Computed values

We ran DFT-PBEsol on orthorhombic MoWNb (space group Fmm2) (ε$_{biax}$ = +3.6% in the (001) plane) and found that its a-axis length is 3.289 Å, its b is 4.675 Å, its cell parameter along the c axis is 13.04 Å, its ρ is 12.35 g/cm³, its average distance from each atom to its closest neighbor is 2.693 Å and its shortest Nb nearest-neighbour distance is 2.749 Å.
When orthorhombic Fe$_2$Mn (space group Cmmm) (ε$_{biax}$ = +0.5% in the (001) plane) is calculated with DFT-PBE, the a-axis length is 4.018 Å, the b is 8.419 Å, the cell parameter along the c axis is 4.002 Å, the ρ is 8.174 g/cm³, the average distance from each atom to its closest neighbor is 2.433 Å and the shortest Mn nearest-neighbour distance is 2.422 Å.
We ran r²SCAN+rVV10 on hexagonal B$_2$NP (space group P$\bar{6}$m2) and found that its a-axis length is 2.909 Å, its cell parameter along the c axis is 7.191 Å, its ρ is 2.099 g/cm³, its average distance from each atom to its closest neighbor is 1.679 Å, its shortest N nearest-neighbour distance is 1.679 Å and its longest N–X distance (X = first-shell neighbor) is 1.679 Å.
We ran DFT-PBE on orthorhombic Ga$_3$InP$_3$Sb (space group Pmm2) and found that its a-axis length is 4.062 Å, its b is 8.250 Å, its cell parameter along the c axis is 5.768 Å, its ρ is 4.627 g/cm³ and its average distance from each atom to its closest neighbor is 2.455 Å.
We ran DFT-PBEsol on orthorhombic ordered Sc$_{0.8}$In$_{0.2}$N (space group Immm) and found that its a-axis length is 3.198 Å, its b is 4.511 Å, its cell parameter along the c axis is 15.91 Å, its ρ is 5.276 g/cm³, its average distance from each atom to its closest neighbor is 2.223 Å and its shortest N nearest-neighbour distance is 2.197 Å.
We ran DFT-PBE on tetragonal Sn$_4$Fe$_9$Ba (space group I4/mcm) and found that its a-axis length is 8.695 Å and its cell parameter along the c axis is 12.43 Å.
We ran DFT-PBE on monoclinic Cu$_5$In$_3$O$_4$ (space group Pm) and found that its a-axis length is 5.058 Å, its b is 6.838 Å, its cell parameter along the c axis is 6.226 Å, its ρ is 5.731 g/cm³, its average distance from each atom to its closest neighbor is 1.954 Å and its ∠(a, c) of the conventional cell is 102.3 °.
When rhombohedral ordered Hf$_{0.4}$Zr$_{0.6}$N (space group R$\bar{3}$m) (uniaxial strain ε = -0.5% along [010]) is calculated with DFT-PBE, the a-axis length is 3.234 Å, the cell parameter along the c axis is 39.70 Å, the ρ is 9.734 g/cm³, the average distance from each atom to its closest neighbor is 2.273 Å, the shortest Zr nearest-neighbour distance is 2.288 Å and the longest Zr–X distance (X = first-shell neighbor) is 2.318 Å.
Experimentally, Na4TeO5 (P-1) has a = 5.563, b = 5.714, c = 8.462 Å (on the paper's own axes). When triclinic Na$_4$TeO$_5$ (space group P$\bar{1}$) (ε$_{biax}$ = -1.2% in the (100) plane) is calculated with DFT-PBE, the a-axis length is 5.788 Å, the b is 5.746 Å, the cell parameter along the c axis is 8.529 Å, the ρ is 3.954 g/cm³, the average distance from each atom to its closest neighbor is 2.109 Å and the shortest Na nearest-neighbour distance is 2.303 Å.
We ran DFT-PBEsol on orthorhombic PbK$_4$I$_6$ (space group Pbam) and found that its a-axis length is 9.886 Å, its b is 20.01 Å, its cell parameter along the c axis is 4.511 Å, its ρ is 4.188 g/cm³, its average distance from each atom to its closest neighbor is 3.348 Å and its shortest Pb nearest-neighbour distance is 3.211 Å.
When rhombohedral Al$_7$P$_2$As$_5$ (space group R3m) (ε$_{biax}$ = -1% in the (0001) plane) is calculated with DFT-PBE, the a-axis length is 3.968 Å, the cell parameter along the c axis is 69.04 Å, the ρ is 3.310 g/cm³, the average distance from each atom to its closest neighbor is 2.426 Å, the shortest P nearest-neighbour distance is 2.386 Å and the longest P–X distance (X = first-shell neighbor) is 2.413 Å.
In experiments on GaLaO3 (R-3c), a = 5.579, c = 13.54 Å (high-temperature, LaAlO3 type, high-temperature phase, hexagonal axes). In experiments on GaLaO3 (perovskite, Pnma), the density is 7.208 g/cm³ (from unit-cell volume). When rhombohedral GaLaO$_3$ is calculated with DFT-PBE, the a-axis length is 5.595 Å, the cell parameter along the c axis is 13.46 Å, the ρ is 7.006 g/cm³, the average distance from each atom to its closest neighbor is 2.086 Å, the shortest La nearest-neighbour distance is 2.412 Å and the longest La–X distance (X = first-shell neighbor) is 2.412 Å.
When hexagonal Zn$_3$Cs$_2$N$_2$S (space group P6/mmm) is calculated with DFT (LDA), the a-axis length is 6.148 Å, the cell parameter along the c axis is 6.635 Å, the ρ is 3.991 g/cm³ and the average distance from each atom to its closest neighbor is 2.382 Å.
When trigonal In$_2$BAs$_3$ (space group P3m1) is calculated with DFT-PBE, the a-axis length is 4.068 Å, the cell parameter along the c axis is 10.17 Å, the ρ is 5.299 g/cm³, the average distance from each atom to its closest neighbor is 2.389 Å, the shortest In nearest-neighbour distance is 2.594 Å and the longest In–X distance (X = first-shell neighbor) is 2.665 Å.
When monoclinic CdCoO$_3$ (space group C2/c) is calculated with DFT-PBE, the a-axis length is 10.06 Å, the b is 9.077 Å, the cell parameter along the c axis is 5.066 Å, the ρ is 6.315 g/cm³, the average distance from each atom to its closest neighbor is 1.908 Å and the ∠(a, c) of the conventional cell is 93.83 °.
Measurements on unstrained La2Si2O7 (monoclinic, P21/c) find a density of 4.85 g/cm³. We ran DFT (r2SCAN) on monoclinic La$_2$Si$_2$O$_7$ (space group P2$_1$/m) (ε$_{biax}$ = +0.5% in the (001) plane) and found that its a-axis length is 5.155 Å, its b is 8.720 Å, its cell parameter along the c axis is 7.573 Å, its ρ is 4.513 g/cm³, its average distance from each atom to its closest neighbor is 1.759 Å and its shortest Si nearest-neighbour distance is 1.607 Å.
When monoclinic ordered Sn$_{0.4}$Si$_{0.6}$C (space group Cm) (uniaxial strain ε = -2.4% along [010]) is calculated with DFT-PBE, the a-axis length is 10.89 Å, the b is 3.206 Å, the cell parameter along the c axis is 8.121 Å, the ρ is 5.100 g/cm³, the average distance from each atom to its closest neighbor is 1.947 Å and the shortest C nearest-neighbour distance is 1.874 Å.
When rhombohedral Ti$_2$SrBaO$_6$ (space group R3m) is calculated with DFT-PBE, the a-axis length is 5.660 Å, the cell parameter along the c axis is 13.94 Å, the ρ is 5.365 g/cm³ and the average distance from each atom to its closest neighbor is 2.058 Å.
When tetragonal WTaC$_2$ (space group P4/mmm) is calculated with DFT (r2SCAN), the a-axis length is 3.119 Å, the cell parameter along the c axis is 4.432 Å, the ρ is 14.97 g/cm³, the average distance from each atom to its closest neighbor is 2.206 Å, the shortest C nearest-neighbour distance is 2.206 Å and the longest C–X distance (X = first-shell neighbor) is 2.216 Å.
When monoclinic CuVI$_2$F (space group C2/m) is calculated with DFT-PBEsol, the a-axis length is 7.928 Å, the b is 7.522 Å, the cell parameter along the c axis is 7.691 Å, the ρ is 5.739 g/cm³, the average distance from each atom to its closest neighbor is 2.403 Å and the ∠(a, c) of the conventional cell is 102.2 °.
We ran DFT-PBE on tetragonal ordered Ta$_{0.75}$Nb$_{0.25}$Ru (space group I4/mmm) (at 4 GPa) and found that its a-axis length is 4.311 Å, its cell parameter along the c axis is 13.59 Å, its ρ is 13.67 g/cm³, its average distance from each atom to its closest neighbor is 2.714 Å, its shortest Ru nearest-neighbour distance is 2.683 Å and its longest Ru–X distance (X = first-shell neighbor) is 3.203 Å.
We ran DFT-PBE on monoclinic Hf$_3$SiO$_8$ (space group C2/m) (remark: doubtful) and found that its a-axis length is 9.324 Å, its b is 6.257 Å, its cell parameter along the c axis is 4.770 Å and its mean bond length between the Hf site and its 6 nearest neighbours is 2.099 Å.
We ran DFT-PBEsol on tetragonal ordered In$_{0.75}$Ga$_{0.25}$Te (space group I$\bar{4}$2m) and found that its a-axis length is 8.273 Å, its cell parameter along the c axis is 6.897 Å, its ρ is 6.505 g/cm³ and its average distance from each atom to its closest neighbor is 2.880 Å.
When TiTaGe2Si2 (space group F222) (-1.5% uniaxial strain along [100]) is calculated with DFT (r2SCAN), the a-axis length is 4.832 Å, the b is 8.525 Å, the cell parameter along the c axis is 8.697 Å, the ρ is 7.977 g/cm³, the average distance from each atom to its closest neighbor is 2.568 Å and the shortest Si nearest-neighbour distance is 2.547 Å.
When In4Ga2P3As3 (space group Cm) (-2.25% uniaxial strain along [001]) is calculated with DFT-PBEsol, the a-axis length is 18.22 Å, the b is 4.116 Å, the cell parameter along the c axis is 8.078 Å, the ρ is 5.153 g/cm³, the average distance from each atom to its closest neighbor is 2.481 Å and the shortest P nearest-neighbour distance is 2.412 Å.
We ran DFT-PBEsol on AlGaIn₄N₆ (space group Cm, #8) (under uniaxial strain of -1% in the [001] direction) and found that its a-axis length is 12.51 Å, its b is 3.404 Å, its cell parameter along the c axis is 8.055 Å, its ρ is 6.404 g/cm³, its average distance from each atom to its closest neighbor is 2.029 Å and its shortest N nearest-neighbour distance is 1.913 Å.
We ran PBE+U on Ni2Ge2O7 (space group C2/m) and found that its a-axis length is 6.051 Å, its b is 8.741 Å, its cell parameter along the c axis is 4.952 Å and its ∠(a, c) of the conventional cell is 98.00 °.
As measured, CoGe (P213) has a = 4.637 Å (FeSi type (B20)). As measured, CoGe (Ni3Sn4 type, C2/m) has a density of 8.24 g/cm³ (pycnometric). When B20 CoGe is calculated with DFT-PBE, the a-axis length is 4.631 Å, the ρ is 8.801 g/cm³, the average distance from each atom to its closest neighbor is 2.378 Å, the shortest Ge nearest-neighbour distance is 2.378 Å and the longest Ge–X distance (X = first-shell neighbor) is 2.874 Å.
When tetragonal Fe$_3$Rb$_3$Cs$_2$O$_6$ (space group I$\bar{4}$2d) is calculated with PBE+U, the a-axis length is 8.976 Å and the cell parameter along the c axis is 15.16 Å.
We ran DFT-PBE on Fe5BSi2 (space group I4/mcm) and found that its a-axis length is 8.695 Å and its cell parameter along the c axis is 4.407 Å.
We ran DFT-PBEsol on rhombohedral ordered In$_{0.5}$Ga$_{0.5}$N (space group R3m) (uniaxial strain ε = +0.5% along [0001]) and found that its a-axis length is 3.346 Å, its cell parameter along the c axis is 16.63 Å, its ρ is 6.566 g/cm³, its average distance from each atom to its closest neighbor is 1.995 Å, its shortest In nearest-neighbour distance is 2.108 Å and its longest In–X distance (X = first-shell neighbor) is 2.172 Å.
When monoclinic ordered PtGe$_{0.125}$Si$_{0.875}$ (space group Pm) is calculated with DFT-PBEsol, the a-axis length is 5.608 Å, the b is 7.239 Å, the cell parameter along the c axis is 5.934 Å, the ρ is 12.62 g/cm³, the average distance from each atom to its closest neighbor is 2.426 Å and the ∠(a, c) of the conventional cell is 90.09 °.